Calculated properties

Compound & Space group & Case & experiment & Method & Remark & Result \\
\hline
In2AlGaSe4 & C2 & - & - & DFT (PBEsol) & - & volume 24.9 Å³/atom \\
InSb3N2As2 & P3m1 & - & - & r2SCAN-L & - & volume 26.8 Å³/atom \\
ZnTiF6 & R-3 & - & - & optB88-vdW & - & volume 12.5 Å³/atom \\
beta-Ga2O3 & C2/m & +1% uniaxial strain along [010] & unstrained Ga2O3 (C2/m): band gap = 4.9 eV (direct) & hybrid DFT (HSE06) & - & calculated electronic band gap 4.16 eV \\
NbSe & #187 & - & - & DFT (r2SCAN) & without LO-TO splitting & ω$_{max}$(Γ) 266 cm-1 \\
FrInS$_{2}$ & #15 & - & - & DD-PBE0 & - & calculated direct band gap 4.232 eV \\
ordered Mg$_{3}$Ta$_{0.5}$Nb$_{0.5}$N$_{3}$ & #38 & - & - & DFT (PBEsol) & - & max. Γ phonon freq. (computed cell) 844.2 cm-1; ΔE$_{mix}$ vs. Cmcm Mg$_{3}$TaN$_{3}$ and Cmcm Mg$_{3}$NbN$_{3}$ 0.046 meV per atom \\
ScSbO$_{4}$ & #65 & - & - & DFT (PBEsol) & - & formation energy -2.39 eV per atom \\
Fe$_{6}$ZnGe & #123 & - & - & PBEsol+SOC & - & density of electronic states g(E) within roughly 0.2 eV on either side of the Fermi level 0.528 states/eV per atom; highest spin magnetic moment among all atomic sites 2.444 Bohr magnetons; max. abs. orbital moment on a single atom 0.061 Bohr magnetons \\
CrCdAlF$_{6}$ & #149 & - & - & DFT (PBEsol) & doubtful: it relaxed to a cell whose proportions differ from the given one's by over 8%; without LO-TO splitting & ω$_{max}$(Γ) 460 cm-1 \\
ordered Cd$_{0.4}$Zn$_{0.6}$Te & #119 & - & - & DFT (PBEsol) & - & hole eff. mass (directional harmonic avg.) 0.166 m₀; arithmetic mean of the Voigt and Reuss shear moduli 19.12 GPa; Young's modulus (Voigt–Reuss–Hill average) 50.42 GPa; single-crystal elastic constant C11 76.08 GPa; single-crystal elastic constant C12 23.78 GPa \\
TiO$_{2}$ & #139 & - & TiO2 (anatase, I41/amd): smallest direct gap = 3.5 eV & DFT (PBEsol) & - & calculated direct band gap 3.347 eV \\
BaCuF$_{4}$ & #127 & - & BaCuF4 (Cmc21): volume = 14.46 Å³/atom (diffraction) & DFT (PBEsol) & - & volume 16.1 Å³/atom \\
BeZn$_{4}$Se$_{3}$Te$_{2}$ & #44 & - & - & PET-OMat-S (machine-learned potential) & - & lowest zone-center optical phonon frequency (negative if imaginary) 45.34 cm-1; Tr(κ$_{L}$)/3 at room temperature 8.457 W/m·K; average lattice thermal conductivity of the isotopically pure crystal at room temperature 8.778 W/m·K \\
LaIrSiN & P4/nmm & - & - & hybrid DFT (HSE06) & - & lowest zone-center optical phonon frequency (negative if imaginary) 96.38 cm-1 \\
FrAuS & #63 & - & - & DD-r2SCANH & - & calculated electronic band gap 3.11 eV \\
AgGa$_{3}$As$_{2}$S$_{2}$ & #115 & at the lattice parameters of AgGa$_{3}$As$_{2}$Se$_{2}$ & - & DFT (PBEsol) & without LO-TO splitting & ω$_{max}$(Γ) 301 cm-1 \\
Sr$_{2}$GeO$_{4}$ & #70 & - & - & r2SCAN+D3(BJ) & - & volume 15.9 Å³/atom \\
Cu$_{2}$AgAlS$_{4}$ & #121 & - & - & TASK & - & density of electronic states g(E) within roughly 0.2 eV on either side of the Fermi level 0.730 states/eV per atom \\
Ga$_{7}$P$_{3}$Bi$_{2}$Sb$_{2}$ & #160 & - & - & DFT (PBEsol) & without LO-TO splitting & ω$_{max}$(Γ) 345 cm-1 \\
CsCuSe & #63 & +2.4% [100] uniaxial strain & - & MACE-MPA-0+D3(BJ) (machine-learned potential) & - & E(ε) − E(0) 0.934 meV per atom; stress along the uniaxial loading direction (positive for tension) 0.351 GPa \\
MgY$_{3}$C & #221 & - & - & hybrid DFT (HSE06) & - & density of electronic states g(E) within roughly 0.2 eV on either side of the Fermi level 0.940 states/eV per atom \\
YPd & #63 & - & - & DFT (PBEsol) & - & volume 21.6 Å³/atom \\
K$_{2}$Na$_{4}$BiAs & #25 & - & - & DFT (r2SCAN) & - & lowest zone-center optical phonon frequency (negative if imaginary) 43.38 cm-1 \\